Lattice constant a: calculated and measured

Gd2Mo3O12 (P-421m)
- expt.: 7.393 Å (HT-form, tetragonal)
- calculated, PBEsol: 7.411 Å

Sr6GaN5 (P63/mcm)
- expt.: 6.667 Å (173 K, diffraction)
- calculated, PBEsol: 6.63 Å
- calculated, PBE: 6.71 Å
- calculated, r²SCAN: 6.671 Å

anti-NiAs-type CrH
- expt.: 2.727 Å (hcp)
- calculated, r²SCAN0: 2.939 Å
- calculated, revPBE+D3: 2.63 Å
- calculated, r²SCAN: 2.814 Å
- calculated, PBE0: 2.923 Å
- calculated, revTPSS: 2.653 Å
- calculated, PBEsol: 2.645 Å
- calculated, LDA: 2.624 Å
- calculated, HSE06: 2.924 Å

cubic Laves phase CeNi2
- expt.: 7.208 Å (C15)
- calculated, PBEsol: 7.062 Å
- calculated, r²SCAN: 7.119 Å

NaPb3 (Pm-3m)
- expt.: 4.888 Å
- calculated, PBEsol: 4.85 Å

TlPO3 (P-421c)
- expt.: 7.635 Å
- calculated, PBEsol: 7.58 Å

Li2CrO4 (R-3)
- expt.: 14.005 Å (diffraction)
- calculated, HSE06: 13.99 Å

TbGa2 (P6/mmm)
- expt.: 4.209 Å (diffraction)
- calculated, PBEsol: 4.191 Å